Al2GaP3 in Cc, ε_biax = +3% in the (001) plane, all other strains zero
functional: GFN1-xTB (tight binding)
strain energy per atom: 19.26 meV per atom
average in-plane stress (tensile positive): 4.419 GPa

galena (lead sulfide)
functional: PBEsol
remark: without LO-TO splitting
highest optical phonon frequency at Γ: 69 cm⁻¹
observed: highest zone-centre phonon = 65.04 cm⁻¹ (300 K, zone-centre TO phonon)

Zn2SeTe in P2
functional: Stillinger-Weber (force field)
remark: doubtful: it relaxed to a cell whose proportions differ from the given one's by over 8%
mean atomic volume: 24.3 Å³/atom

Al2InGaSe6 in R3
functional: SevenNet-0+D3(BJ) (machine-learned potential)
wavenumber of the lowest-lying optical phonon at the Brillouin zone centre (negative if imaginary): 43.73 cm⁻¹

NbWMo2S8 in Pmm2, -2% uniaxial strain parallel to [010]
functional: GFN1-xTB (tight binding)
theoretical band-gap energy: 0.00 eV

cubic sodium molybdate
functional: PBE
ε_s: 6.6
observed: static permittivity = 4.1 (ceramic, microwave, 13.394 GHz)

Ni2AgSn in Fm-3m, +1.6% isotropic strain within the (111) plane
functional: PBEsol
total density of states (TDOS) at E_F: 0.566 states/eV per atom
Fermi velocity averaged over the Fermi surface: 6.212 10⁵ m/s
strain energy per atom: 6.332 meV per atom
average in-plane stress (tensile positive): 4.386 GPa

LaYCuO4 in Aem2
functional: MACE-MPA-0 (machine-learned potential)
enthalpy of formation: -2.71 eV per atom